Simulation summary

orthorhombic MgSiN<sub>2</sub> (0 1 0) surface (No. 33), 13.0-Å-thick slab
functional: HSE06@PBE
VBM depth below vacuum: 6.42 eV

SiO2 (Pna21), (100) surface, 10.3 Å film
functional: DFT (PBEsol)
VBM depth below vacuum: 7.00 eV
observed: SiO2 (amorphous): ionisation energy 9.4 eV

monoclinic Bi<sub>4</sub>SSe<sub>3</sub>Te<sub>2</sub> (No. 12), isolated sheet, 1 layer thick
functional: PBE+D4
VBM depth below vacuum: 5.36 eV

rhombohedral Al<sub>2</sub>Ga<sub>3</sub>P<sub>5</sub> (11-20) surface (No. 160), 3.9-Å-thick slab
functional: PBE+D3
VBM depth below vacuum: 5.95 eV

tetragonal HfO<sub>2</sub> (1 0 0) surface (No. 137), 9.0-Å-thick slab
functional: PW91
VBM depth below vacuum: 5.08 eV

ZrSeS<sub>2</sub>, Hf<sub>Zr</sub> center (next to 4 S and 4 Se) in a sheet, 1/8 substitution
functional: WC
remark: doubtful
VBM depth below vacuum: 5.65 eV

Tl2HF, sheet
functional: DFT (PBE)
remark: doubtful
VBM depth below vacuum: 4.68 eV

α-SnSe, isolated sheet, 2L
functional: DFT-LDA
VBM depth below vacuum: 4.64 eV
observed: SnSe (orthorhombic (GeS-type, Pnma)): ionisation energy 4.92 eV ((100) face, XPS secondary cut-off)

Si<sub>3</sub>N<sub>4</sub>, (0001) surface slab, approx. thickness 7 Å, Sb instead of the outermost N
functional: HSE06@PBE
VBM depth below vacuum: 5.73 eV

GeSSe (P3m1), sheet, 1 layer
functional: PBE+D3(BJ)
remark: doubtful
VBM depth below vacuum: 5.57 eV

trigonal SbPbAsO<sub>6</sub> (11-20) surface (No. 149), 5.2-Å-thick slab
functional: DFT (PBEsol)
VBM depth below vacuum: 6.59 eV

3R-MoS<sub>2</sub> (No. 160), isolated sheet, 2L
functional: DFT (PBEsol)
remark: doubtful
VBM depth below vacuum: 5.46 eV
observed: MoS2 (2H monolayer, P63/mmc): ionisation energy 6.02 eV (monolayer, UPS)

monoclinic HfY<sub>2</sub>GeO<sub>7</sub> (0 1 0) surface (No. 8), 4.6-Å-thick slab
functional: DFT (PBE)
VBM depth below vacuum: 4.91 eV

monoclinic Ge<sub>2</sub>BiSbTe<sub>5</sub> (0 1 0) surface (No. 8), 6.1-Å-thick slab
functional: DFT-LDA
VBM depth below vacuum: 4.84 eV

hexagonal WSeTe (No. 186), isolated sheet, 2L
functional: DFT (PBE)
remark: doubtful
VBM depth below vacuum: 3.97 eV

monoclinic PbGeO<sub>2</sub> (No. 7), isolated sheet, 2L
functional: DFT-LDA
VBM depth below vacuum: 4.78 eV

monoclinic ZrHfO<sub>4</sub> (1 0 0) surface (No. 4), 10.2-Å-thick slab
functional: DFT (PBE)
VBM depth below vacuum: 7.23 eV

rutile TiO<sub>2</sub> (0 0 1) surface (No. 136), 5.9-Å-thick slab
functional: WC
VBM depth below vacuum: 6.86 eV
observed: ionisation energy 7.36 eV (single crystal, (001) face, photoelectron spectroscopy)

tetragonal TiSrO<sub>3</sub> (1 0 0) surface (No. 140), 5.6-Å-thick slab
functional: PBE+U
VBM depth below vacuum: 5.10 eV
observed: TiSrO3 (cubic perovskite, Pm-3m): ionisation energy 7.5 eV ((001) face, photoelectron spectroscopy)

As<sub>2</sub>Te<sub>3</sub>, isolated sheet
functional: AM05
VBM depth below vacuum: 4.69 eV

hexagonal Ge<sub>3</sub>Si (10-10) surface (No. 186), hydrogen-terminated film, 13.6 Å thick
functional: HSE06@PBE
VBM depth below vacuum: 4.68 eV

alpha-Ga<sub>2</sub>O<sub>3</sub> (0001) surface (No. 167), 6.8-Å-thick slab
functional: DFT-LDA
VBM depth below vacuum: 7.43 eV

BiSbTe2Se, sheet
functional: DFT-LDA
remark: doubtful
VBM depth below vacuum: 5.45 eV

rhombohedral Zn<sub>3</sub>S<sub>2</sub>Se (11-20) surface (No. 160), 3.9-Å-thick slab
functional: DFT-LDA
VBM depth below vacuum: 6.25 eV

trigonal InScN<sub>2</sub> (11-20) surface (No. 156), 5.3-Å-thick slab
functional: DFT (PBE)
VBM depth below vacuum: 4.41 eV

tetragonal perovskite HfSrO<sub>3</sub> (1 0 0) surface, 5.7-Å-thick slab
functional: HSE06@PBE
VBM depth below vacuum: 6.51 eV

orthorhombic Ta<sub>2</sub>O<sub>5</sub> (0 1 0) surface (No. 65), 13.1-Å-thick slab
functional: DFT (PBE)
VBM depth below vacuum: 5.61 eV

Bi<sub>5</sub>SbTe<sub>9</sub>, isolated sheet
functional: DFT-LDA
VBM depth below vacuum: 5.48 eV

orthorhombic PbCa<sub>2</sub>O<sub>4</sub> (0 1 0) surface (No. 55), 14.6-Å-thick slab
functional: HSE06@PBE
VBM depth below vacuum: 6.05 eV

GaTe (R3m), sheet, 1 layer
functional: rev-vdW-DF2
VBM depth below vacuum: 5.51 eV
observed: GaTe (C2/m): ionisation energy 4.95 eV

hexagonal WS<sub>2</sub> (No. 194), isolated sheet, 2L
functional: rev-vdW-DF2
VBM depth below vacuum: 5.44 eV
observed: WS2 (R3m): ionisation energy 5.74 eV (film, 1 layer)

CuPt-ordered In2PAs (R3m), (11-20) surface, 4.2 Å film
functional: DFT (PBEsol)
VBM depth below vacuum: 5.24 eV